Calculated properties

HfSnPtSe$_6$ [R3, #146], 1 GPa | HSE06+D3(BJ) | calculated lowest direct bandgap: 1.783 eV
MoPdNi2Ge2 [P4mm], +1.8% shear strain between [110] and [001] | MACE-MPA-0 (machine-learned potential) | strain energy per atom: 0.865 meV/atom | shear stress τ: 1.121 GPa
FeMn$_2$Si$_2$ [Immm, #71] | GGA-PBEsol | lowest Γ-point phonon frequency excluding acoustic modes (imaginary reported as negative): 79.07 cm^-1
Pb$_2$ScBiO$_6$ [Fm-3m, #225] | r²SCAN | volume per atom: 14.2 Å3/atom
ilmenite-type ZnSiO3 [R-3], +2% biaxial strain in the (10-10) plane | GGA-PBEsol | volume per atom: 9.3 Å3/atom [expt.: unstrained ZnSiO3 (C2/c): volume 11.05 Å³/atom (diffraction)]
Mg5HgS4Se2 [P3m1], -3% biaxial strain in the (11-20) plane | B1WC | calculated lowest direct bandgap: 2.141 eV | median photon energy of the optical transitions: 7.512 eV
Zr$_3$O [R-3c, #167], biaxially strained by +1% in the (11-20) plane | vdW-DF2 | DOS within ~0.2 eV of E$_F$: 0.496 states/eV per atom | strain energy per atom: 2.015 meV/atom | average in-plane normal stress (+ tensile, − compressive): 1.726 GPa
In7AlN8 [Amm2] | r²SCAN | mass per unit volume: 6.585 g/cc | average nearest-neighbor distance ⟨d$_{NN}$⟩: 2.072 angstrom | a: 6.966 angstrom | b: 6.957 angstrom | c-axis length: 9.811 angstrom | average nearest-neighbor distance at the 4-coordinate N site: 2.132 angstrom
β-Mn$_2$V$_2$O$_7$ [C2/m, #12] | GGA-PBEsol (remark: doubtful: it relaxed to a cell whose proportions differ from the given one's by over 8%; without LO-TO splitting) | maximum zone-center phonon frequency (no LO-TO splitting): 766 cm^-1
Cs$_3$TaSe$_3$Te [Cmc2$_1$, #36] | DFT-LDA | effective mass of electrons: 0.91 m_0
LuFeNSe [P4/mmm, #123] | OFR2 (remark: not the ground state) | volume per atom: 15.6 Å3/atom
NaAu$_3$VTe$_4$ [P-43m, #215] | GGA-PBEsol | total magnetic moment per atom: 0.11 μ_B/atom
RbNiSe$_2$ [C2/c, #15] | GGA-PBEsol | DOS within ~0.4 eV of E$_F$: 0.735 states/eV per atom
Cd$_3$ZnSSe$_3$ [P3m1, #156], [1-100] axis strained uniaxially by +1.5% | r²SCAN | calculated lowest direct bandgap: 1.024 eV
B$_2$S$_2$O$_9$ [C2, #5] | r2SCAN+D3(BJ) | calculated lowest direct bandgap: 8.033 eV
SbN$_9$ [R-3, #148], 0.5 GPa | PBEsol+D3(BJ) | calculated lowest direct bandgap: 2.814 eV
Ta$_7$Co [Pm-3, #200] | EAM (force field) | volume per atom: 17.7 Å3/atom
LiGeBiSe$_3$ [P3m1, #156] | rev-vdW-DF2 | directional harmonic mean hole mass ⟨1/m$_h$*⟩⁻¹: 0.762 m_0 | shear modulus (VRH average): 23.12 GPa | Hill-averaged Young's modulus: 58.31 GPa | elastic stiffness c11: 83.24 GPa | elastic stiffness c12: 26.19 GPa
Mg$_2$Cd$_2$HgTe$_5$ [Cm, #8] | GGA-PBEsol | effective mass of electrons: 0.09 m_0
Ce$_3$Co$_2$Zn$_2$ [C2/m, #12], 6 GPa | r²SCAN | a: 11.01 angstrom | b: 3.245 angstrom | c-axis length: 7.348 angstrom | mass per unit volume: 8.738 g/cc | average nearest-neighbor distance ⟨d$_{NN}$⟩: 2.520 angstrom | shortest Ce–neighbor distance in the first coordination shell: 2.552 angstrom
RbLiCuAs [P2$_1$/m, #11], +3% biaxial strain parallel to (001), zero out-of-plane strain | SevenNet-l3i5 (machine-learned potential) | strain energy per atom: 7.189 meV/atom | average in-plane normal stress (+ tensile, − compressive): 1.378 GPa
ScSi2 [I4/mmm] | r2SCAN-L | DOS within ~0.2 eV of E$_F$: 0.937 states/eV per atom | average v$_F$: 4.135 10⁵ m/s | ΔE relative to Cmcm: 272.4 meV/atom
VCu$_3$ [Pm-3m, #221] | GGA-PBEsol | lowest Γ-point phonon frequency excluding acoustic modes (imaginary reported as negative): 166.8 cm^-1
Cu$_8$Ga [I4/mmm, #139] | r2SCAN+rVV10 | volume per atom: 11.6 Å3/atom